## Al4CdAs4Se (No. 160)
r²SCAN results
B0: 70 GPa

## Pd2Ta (No. 71)
r²SCAN results
B0: 225 GPa

## Sc2SrS4 (No. 62)
r²SCAN results
B0: 75 GPa

## wurtzite MgTe (No. 186)
r²SCAN results
B0: 37 GPa

## Al2CoMn (No. 139)
r²SCAN results
B0: 140 GPa

## Ni8Ge2B3 (No. 59)
r²SCAN results
B0: 217 GPa

## SnHg2SiAs4 (No. 82)
r2SCAN+rVV10 results
B0: 64 GPa

## SnS (No. 63)
r2SCAN+rVV10 results
B0: 22 GPa
experimental value: SnS (Pnma): bulk modulus = 36.6 GPa (synchrotron powder XRD under pressure)

## Bi5Sn2Na4 (No. 10)
r2SCAN+rVV10 results
B0: 37 GPa

## Mn2Ba2O5 (No. 63)
r2SCAN+U results
B0: 95 GPa

## MgLi2F4 (No. 55)
r2SCAN+rVV10 results
B0: 70 GPa

## quaternary Heusler AlCoFeV (No. 216)
r²SCAN results
B0: 181 GPa